Computed values

Li$_{2}$CrBr$_{4}$ (C2/m, #12), biaxial ε$_{∥}$ = +1.6%, (010) plane by DFT-HSE06 -> atomic volume 24.6 Å³ per atom
CuO$_{2}$F (C222$_{1}$, #20), biaxial ε$_{∥}$ = -1%, (001) plane by HSE06+D3(BJ) (remark: doubtful) -> calculated direct band gap 0.938 eV
Hf$_{3}$Nb$_{3}$Pt$_{2}$ (Pmm2, #25) by DFT-HSE06 -> near-Fermi-level density of states (DOS, window half-width ≈ 0.2 eV) 0.398 states/eV per atom
Mg$_{2}$CuAlSe$_{4}$ (I$\bar{4}$2m, #121) by PET-OMat-S (machine-learned potential) -> C44 28.49 GPa, Hill-averaged Poisson ratio 0.320, longitudinal wave velocity of the polycrystalline aggregate 4.641 km s⁻¹, speed of sound (shear waves, polycrystal) 2.390 km s⁻¹, θ$_{D}$^el 274.5 K
NbPtSe$_{2}$Te$_{2}$ (P$\bar{3}$m1, #164) by r2SCAN+rVV10 -> atomic volume 24.4 Å³ per atom
Y$_{2}$TaCo$_{2}$ (Immm, #71), biaxial ε$_{∥}$ = +1.5%, (001) plane by SOGGA -> atomic volume 18.8 Å³ per atom
LaCrC$_{2}$ (Amm2, #38) by rSCAN -> near-Fermi-level density of states (DOS, window half-width ≈ 0.2 eV) 0.323 states/eV per atom, average electron speed at the Fermi level 4.000 10⁵ m/s, spin polarization P close to the Fermi level 19.06 %, highest spin moment of any atom 1.871 μ_B
Cd$_{3}$ZnS$_{3}$Se (R3m, #160) by DFT-PBEsol -> near-Fermi-level density of states (DOS, window half-width ≈ 0.2 eV) 0.129 states/eV per atom
Sc$_{6}$Bi$_{2}$SbTe$_{3}$ (C2/m, #12) by MS1 -> near-Fermi-level density of states (DOS, window half-width ≈ 0.4 eV) 0.538 states/eV per atom
scheelite-type ScVO4 (I41/a), +1% biaxial strain in the (001) plane by DFT-PBEsol -> calculated E$_{g}$ 2.37 eV; vs experiment: unstrained ScVO4 (I41/amd): optical gap 3.49 eV (77 K, lowest band of the luminescence excitation spectrum)
ScPd$_{2}$Al$_{3}$ (P6/mmm, #191) by r2SCAN-L -> E$_{form}$ -0.74 eV per atom
LaYRe$_{2}$CSi$_{2}$ (Cm, #8) by DFT-r2SCAN -> Re-site bond distance averaged over the first neighbor shell 1.943 Å
TiV$_{3}$C$_{3}$ (R3m, #160), biaxial ε$_{∥}$ = +3%, (0001) plane by DFT-r2SCAN -> lattice constant a 3.060 Å, lattice constant c 27.46 Å, crystallographic density D$_{x}$ 5.297 g/cm3, average distance from each atom to its closest neighbor 2.055 Å, minimum distance from V to its nearest neighbors 1.982 Å, distance from V to its farthest first-shell neighbor 2.184 Å
CuAl2-type AgIn$_{2}$, under uniaxial strain of -0.75% in the [001] direction by DFT-HSE06 (remark: doubtful: the k-mesh, or the interpolation on it, may be too coarse) -> E(ε) − E(0) 0.060 meV/atom, longitudinal stress in uniaxial tension (+) or compression (−) -0.355 GPa
CrMnPt4Al2 (P4/mmm), on the lattice of CrMnRh4Al2 by PBEsol+DMFT -> highest long-lived on-site d-electron moment in the paramagnetic (PM) phase 3.792 μ_B, largest instantaneous d-shell magnetic moment 3.957 μ_B
W$_{3}$CrO$_{12}$ (Cm, #8), biaxial ε$_{∥}$ = +1%, (001) plane by MACE-MPA-0 (machine-learned potential) -> E(ε) − E(0) 2.259 meV/atom, average in-plane stress (σ$_{xx}$ + σ$_{yy}$)/2 (tensile > 0) 2.567 GPa
TmMn$_{2}$Sn$_{2}$ (I4/mmm, #139) by DFT-HSE06 (remark: doubtful: it relaxed to a cell whose proportions differ from the given one's by over 8%) -> calculated E$_{g}$ 0.00 eV
SnMoS$_{4}$ (P2/m, #10) by DFT (LDA) -> near-Fermi-level density of states (DOS, window half-width ≈ 0.2 eV) 0.410 states/eV per atom
Zn$_{7}$Al (Fm$\bar{3}$m, #225) by DFT-PBEsol -> atomic volume 14.5 Å³ per atom
cadmoselite (CdSe) by DFT (LDA) -> hole effective mass (harmonic mean over directions) 0.147 m₀; vs experiment: hole mass 0.6 m_e
MnCo (Pm$\bar{3}$m, #221) by WC -> calculated E$_{g}$ 0.00 eV
TaNbSe$_{5}$ (Pm, #6) by DFT-r2SCAN -> crystallographic density D$_{x}$ 5.577 g/cm3, average distance from each atom to its closest neighbor 2.504 Å, lattice constant a 5.146 Å, unit cell dimension b 4.984 Å, lattice constant c 8.177 Å, lattice angle β of the conventional cell 108.3 deg
Mg$_{3}$STe$_{2}$ (Imm2, #44) by DFT-PBEsol -> B$_{0}$ 42 GPa
PdNi$_{2}$ (P$\bar{3}$m1, #164), biaxial ε$_{∥}$ = +1.5%, (0001) plane by PBEsol+DMFT -> calculated E$_{g}$ 0.00 eV
MnNi$_{2}$In$_{3}$ (P4/mmm, #123) by DFT-r2SCAN -> E$_{form}$ -0.08 eV per atom
CsCoS$_{2}$ (Immm, #71) by PBEsol+DMFT -> highest long-lived on-site d-electron moment in the paramagnetic (PM) phase 0.676 μ_B, largest instantaneous d-shell magnetic moment 1.664 μ_B, mass enhancement factor 1.648
WAlO$_{4}$ (Cmmm, #65), +1.5% uniaxial deformation along [010], cell otherwise fixed by vdW-DF-cx -> near-Fermi-level density of states (DOS, window half-width ≈ 0.2 eV) 0.227 states/eV per atom
GaGeSb (P$\bar{3}$m1, #164) by DFT-r2SCAN -> E$_{form}$ -0.07 eV per atom
CdSiBr$_{6}$ (R$\bar{3}$, #148) by WC -> atomic volume 26.2 Å³ per atom
GaAlSe$_{3}$ (Cmc2$_{1}$, #36), biaxial ε$_{∥}$ = -1.2%, (010) plane by rev-vdW-DF2 -> average electron effective mass 0.37 m₀
KLi$_{3}$Ta$_{4}$O$_{12}$ (Im$\bar{3}$, #204) by vdW-DF-cx -> atomic volume 11.1 Å³ per atom
Sc$_{3}$As$_{2}$Se (P$\bar{3}$m1, #164), under uniaxial strain of +0.5% in the [11$\bar{2}$0] direction by DFT-r2SCAN -> atomic volume 20.7 Å³ per atom